YNiAl4Ga2 (R-3m, rhombohedral) by DFT-PBEsol → theoretical band gap 0.00 eV
CdHgS2 (Pna21, orthorhombic), biaxially strained by -0.75% in the (001) plane by DD-r²SCANH+SOC → theoretical band gap 1.51 eV
Pb2ScBiO6 (R-3), +1.5% uniaxial strain along [0001], other dimensions held by mBJ → theoretical band gap 2.09 eV
Ge2S3H2 (R-3, rhombohedral), biaxially strained by -1.5% in the (0001) plane by GW (G0W0@r²SCAN) → theoretical band gap 4.50 eV
MnTe (manganese telluride) (I4/m, tetragonal), in the unit cell of NiTe by hybrid DFT (HSE06) → theoretical band gap 0.00 eV; vs measured: MnTe (P63/mmc): band gap 1.3 eV (roughly, an indirect gap, at liquid-helium temperature, on a bulk sample)
KTlZn2P2 (P-3m1), on the lattice of RbTlZn2P2 by B3LYP → theoretical band gap 1.51 eV
rhombohedral antimony telluride, applied [11-20]–[1-100] shear of +1.2% by GW (G0W0@HSE06) → theoretical band gap 0.37 eV; vs measured: unstrained Sb2Te3 (rhombohedral, R-3m): band gap 0.3 eV
RbKCu4Cl4I2 (Pm, monoclinic), biaxially strained by +1.5% in the (100) plane by hybrid DFT (HSE06) → theoretical band gap 3.44 eV